Ca5SbAs2 (I4/mcm)
functional: DFT-PBE
magnetic moment per atom: 0.12 μB/atom

LiCuS (R3)
functional: DFT-HSE06
magnetic moment per atom: 0.00 μB/atom

SrHfP2 (R-3m)
functional: DFT-r2SCAN
magnetic moment per atom: 0.00 μB/atom

ordered VBr2.5Cl0.5 (Fdd2)
functional: r²SCAN+U+rVV10
magnetic moment per atom: 0.00 μB/atom

CdF2 (Pnma)
functional: DFT-HSE06
magnetic moment per atom: 0.00 μB/atom

Rb2ReI6 (I4/m)
functional: r²SCAN+rVV10
magnetic moment per atom: 0.00 μB/atom

LBO (LiB3O5)
functional: DFT-HSE06
magnetic moment per atom: 0.00 μB/atom

NaCrTe2 (P-3m1)
functional: DFT-PBE
magnetic moment per atom: 0.75 μB/atom
measured: saturation moment per atom = 0.65 μB (single crystal, in a saturating field, 2 K, SQUID magnetometry)

LiBe(SO4)F (C2)
functional: DFT-HSE06
magnetic moment per atom: 0.00 μB/atom

CsCdAs (P4/nmm)
functional: r²SCAN+rVV10
magnetic moment per atom: 0.00 μB/atom

CsMn2Zn2As3 (P4mm)
functional: r²SCAN+rVV10
magnetic moment per atom: 0.00 μB/atom

Y5Mo2O12 (C2/m)
functional: DFT-r2SCAN
magnetic moment per atom: 0.05 μB/atom

NaErO2 (R-3m)
functional: DFT-r2SCAN
remark: 4f moments left out
magnetic moment per atom: 0.00 μB/atom

RbTlBr2 (R-3m)
functional: r²SCAN+rVV10
magnetic moment per atom: 0.00 μB/atom

RuBe (Pm-3m)
functional: r²SCAN+rVV10
magnetic moment per atom: 0.00 μB/atom

RbNbN2 (R-3m)
functional: DFT-PBE
magnetic moment per atom: 0.00 μB/atom

TlI (Fm-3m)
functional: HSEsol
magnetic moment per atom: 0.00 μB/atom

Ca2Cu3O5 (Cmmm)
functional: DFT-r2SCAN
magnetic moment per atom: 0.00 μB/atom

Na2ZrF6 (P-31m)
functional: DFT-PBE
magnetic moment per atom: 0.00 μB/atom

BaPd2Ge2 (I4/mmm)
functional: DFT-r2SCAN
magnetic moment per atom: 0.00 μB/atom

Cs2TcF7 (P4/nmm)
functional: DFT-r2SCAN
magnetic moment per atom: 0.00 μB/atom

TaNbAs (P-3m1)
functional: DFT-PBE
magnetic moment per atom: 0.00 μB/atom

YFeN2 (I-42d)
functional: DFT-r2SCAN
magnetic moment per atom: 0.00 μB/atom

ThPtGe (F-43m)
functional: DFT-r2SCAN
magnetic moment per atom: 0.00 μB/atom

Cs2SnI2Cl2 (Fmm2)
functional: HSEsol
magnetic moment per atom: 0.00 μB/atom

Tl2TeCl6 (Fm-3m)
functional: r²SCAN+rVV10
magnetic moment per atom: 0.00 μB/atom

Pb2ZnWO6 (R3)
functional: DFT-r2SCAN
magnetic moment per atom: 0.00 μB/atom

WMoC (P213)
functional: DFT-PBE
magnetic moment per atom: 0.00 μB/atom

La3Cu3Bi4 (I-43d)
functional: DFT-PBE
magnetic moment per atom: 0.00 μB/atom

orthorhombic YF3 (Pnma)
functional: DFT-r2SCAN
magnetic moment per atom: 0.00 μB/atom

BaSeF (P21/c)
functional: r²SCAN+rVV10
magnetic moment per atom: 0.00 μB/atom

TaPt (Pmma)
functional: DFT-PBE
magnetic moment per atom: 0.00 μB/atom